## tetragonal barium titanium oxide (P4mm)
PBEsol results
cell volume per atom: 12.7 Å³ per atom
measured: volume = 12.85 Å³/atom (diffraction)

## ScGe2SbTe5 (P3m1)
rVV10 results
cell volume per atom: 30.5 Å³ per atom

## Pb2SiN2Cl2 (C2/m), at a pressure of 6 GPa
LDA results
cell volume per atom: 17.1 Å³ per atom

## Ga2TeSe (P-3m1), -0.75% uniaxial strain parallel to [1-100]
PBE+D3(BJ) results
cell volume per atom: 27.1 Å³ per atom

## Al2Ga5InSe8 (P3m1)
SevenNet-l3i5+D3(BJ) (machine-learned potential) results
cell volume per atom: 25.2 Å³ per atom

## CdCaF2I2 (R-3m)
PET-MAD-S 1.6+D3(BJ) (machine-learned potential) results
cell volume per atom: 32.6 Å³ per atom

## Al3Cu2Co (P4/mmm)
PET-OMat-S (machine-learned potential) results
cell volume per atom: 12.7 Å³ per atom

## Sn2Si5Ge (P3m1), +1% uniaxial strain along [11-20]
GFN1-xTB (tight binding) results
cell volume per atom: 24.8 Å³ per atom

## NiFe3 (P4/mmm)
PBEsol results
cell volume per atom: 11.1 Å³ per atom

## Al3Ga3Zr2 (I-4m2), (001)-plane biaxial strain: +1.6%
PET-OMAD-S (machine-learned potential) results
cell volume per atom: 17.1 Å³ per atom

## V2NbCN2 (Pm)
PBEsol results
cell volume per atom: 10.1 Å³ per atom

## TaWCo6 (Fm-3m)
MACE-MPA-0 (machine-learned potential) results
cell volume per atom: 11.9 Å³ per atom

## B3AsSb2 (P3m1)
PBE results
cell volume per atom: 16.9 Å³ per atom

## NiPtFe2 (P3m1)
PBE results
cell volume per atom: 13.0 Å³ per atom

## SiGe (P63/mmc)
r2SCAN results
cell volume per atom: 17.9 Å³ per atom

## Zn2STe (R3m)
PBEsol results
cell volume per atom: 23.5 Å³ per atom

## copper silver sulfide (AgCuS) (Cmcm), at a pressure of 15 GPa
PBEsol results
cell volume per atom: 13.6 Å³ per atom
measured: AgCuS (Cmcm) at ambient pressure: volume = 18.00 Å³/atom (diffraction)

## Pb2Co3 (R-3m)
PET-OMat-S (machine-learned potential) results
cell volume per atom: 17.0 Å³ per atom

## Pt2YKSb2 (Pmm2)
PBE results
cell volume per atom: 24.4 Å³ per atom

## aluminum oxide chloride (AlOCl) (Pmmn)
MACE-MPA-0+D3(BJ) (machine-learned potential) results
cell volume per atom: 15.5 Å³ per atom
measured: volume = 16.71 Å³/atom (diffraction)

## HgCdSe2 (P3m1)
MACE-MPA-0 (machine-learned potential) results
cell volume per atom: 30.7 Å³ per atom

## AgCu2I3 (I-4m2)
PET-OMat-S (machine-learned potential) results
cell volume per atom: 30.4 Å³ per atom

## BiInS2 (P-6m2)
PET-OMAD-S (machine-learned potential) results
cell volume per atom: 27.6 Å³ per atom

## Co2SSb2O (Pm), (010)-plane biaxial strain: -1.5%
PET-OMAD-S (machine-learned potential) results
cell volume per atom: 14.9 Å³ per atom

## Fe2Pt3Pd3 (P4mm)
MACE-MPA-0 (machine-learned potential) results
cell volume per atom: 14.9 Å³ per atom

## PtHgF6 (R-3m)
SevenNet-0 (machine-learned potential) results
remark: doubtful: it relaxed to a cell whose proportions differ from the given one's by over 8%
cell volume per atom: 17.8 Å³ per atom

## GaInSc2O6 (P-3m1)
AM05 results
cell volume per atom: 12.3 Å³ per atom

## Pb4SeTe3 (R-3m), (0001)-plane biaxial strain: -2.4%
CHGNet 0.3.0 (machine-learned potential) results
cell volume per atom: 33.8 Å³ per atom

## TiZnNd2O6 (P4/mmm), at a pressure of 5 GPa
PBEsol results
cell volume per atom: 11.3 Å³ per atom

## AlScCu2O4 (C2/m)
PBE results
cell volume per atom: 11.7 Å³ per atom

## SnInSr (Pnma)
MACE-MPA-0 (machine-learned potential) results
cell volume per atom: 31.3 Å³ per atom

## ZnCdCs6Cl10 (I-42m)
PBEsol results
cell volume per atom: 34.0 Å³ per atom